DFT results

Crystal & Space group & Case & measured & Functional & Remark & Result \\
\hline
B1 barium sulphide(1 1 0) surface & - & 11.4 Å film & BaS (cubic, Fm-3m): electron affinity = 0.84 eV (800 K) & DFT-r2SCAN & - & EA 1.87 eV \\
Li4CaN2 & I41/amd & Mg substituting for Li (12-fold site), 6.25% Mg & - & DFT-PBEsol & doubtful & net spin magnetisation per cell 0.117 Bohr magnetons; largest atomic spin magnetic moment 0.007 Bohr magnetons \\
InAl2N3 & P3m1 & (11-20) surface, 4.9 Å film & - & DFT-PBE & - & EA 4.22 eV \\
zirconium disilicide (ZrSi$_2$) & #70 & Ni atom occupying a Si lattice site, 1 in 24 & - & DFT-PBE & - & D(E) averaged from about 0.4 eV below to about 0.4 eV above E$_F$ 0.461 states/eV per atom \\
CuGaS2 & R-3m & Hg substituting for Ga, 1 in 7 & - & DFT-r2SCAN & - & D(E) averaged from about 0.4 eV below to about 0.4 eV above E$_F$ 0.354 states/eV per atom \\
AgCu2Sn & P21/m & - & - & MACE-MPA-0 (machine-learned potential) & - & incompressibility 89 GPa \\
Au1 In3 Sn1(0 1 0) surface & #8 & 3.5 Å film & - & DFT-PBEsol & - & mean nearest-neighbor separation 2.894 Å; vertical distance between the film's topmost and bottommost nuclei 3.659 Å; minimum distance between any two atoms 2.818 Å \\
beta-HgS & F-43m & - & HgS (F-43m): optical gap = 0.54 eV (film, absorption edge from transmission and reflection) & PW91 & - & theoretical energy gap 0.00 eV \\
ZnSe & P42/mnm & - & ZnSe (F-43m): band gap = 2.6 eV (300 K) & HSE06@PBE & - & theoretical energy gap 2.23 eV \\
PtFe & - & (110) film, about 8 Å thick, with Ru for the outermost Fe & - & DFT (LDA) & - & net magnetic moment μ 0.74 μB per atom \\
chalcopyrite copper indium diselenide(1 1 0) surface & #122 & 8.2 Å film & - & revPBE+D3 & doubtful: it includes the strain energy of another functional's geometry & specific surface energy 0.64 J m⁻² \\
MoCo & - & (101) film, about 8 Å thick ({111} on the underlying cubic axes), with Rh for the outermost Co & - & DFT-PBEsol & - & theoretical energy gap 0.00 eV \\
ordered ZnS$_{0.5}$Se$_{0.5}$(11$\bar{2}$0) surface & #160 & 4.0 Å film & - & HSE06@PBE & - & theoretical smallest direct gap 3.648 eV \\
ordered K$_{0.5}$Na$_{0.5}$Au(1 1 0) surface & #123 & 8.0 Å film & - & DFT (LDA) & - & D(E) averaged from about 0.2 eV below to about 0.2 eV above E$_F$ 0.141 states/eV per atom \\
magnesium germanium nitride (MgGeN$_2$) & #160 & - & - & DFT-PBEsol & - & lowest Γ-point phonon frequency excluding acoustic modes (imaginary reported as negative) 150.8 cm⁻¹ \\
Hf2CuAl3 & R-3m & Zn substituting for Al, 1 in 12 & - & DFT (LDA) & - & D(E) averaged from about 0.4 eV below to about 0.4 eV above E$_F$ 0.727 states/eV per atom \\